First-principles data

formula  symmetry  system  lab value  functional  remark  result
HfMnAu4  No. 123  -  -  DFT (PBEsol)  -  N(E) within ~0.2 eV of EF 0.429 states/eV per atom; spin polarisation near the Fermi level 16.31 %; isotropic shear modulus μ (Hill approximation) 46.71 GPa; Hill-averaged Young's modulus 127.7 GPa; stiffness matrix element C11 179.2 GPa; stiffness matrix element C12 155.7 GPa
NaLiK2S2  No. 5  -  -  DFT (r2SCAN)  -  reciprocal of the direction-averaged inverse hole effective mass 1.099 m0
HfVCN  No. 187  on the lattice of HfNbCN  -  revTPSS  doubtful: the average over energy may be far from the value at the Fermi level itself, and can even change the other way  N(E) within ~0.2 eV of EF 0.223 states/eV per atom
CdHg2ZnTe2S2  No. 38  -  -  DFT (PBEsol)  -  cell volume per atom 28 Å3/atom
Ni2PtPd  No. 123  -  -  DFT (r2SCAN)  -  min. optical phonon freq. at Γ (imag. as negative) 124.1 cm-1
Ag5Cu  No. 47  -  -  EAM (force field)  -  min. optical phonon freq. at Γ (imag. as negative) 47.58 cm-1
ZnMoO4  I41/a  at 12 GPa  ZnMoO4 (P2/c) at ambient pressure: highest zone-centre phonon 878 cm⁻¹ (powder, FT-Raman)  DFT-LDA  without LO-TO splitting  ω_max(Γ) 853 cm-1
ScTiO  P4/nmm  -  -  BLYP  -  cell volume per atom 14 Å3/atom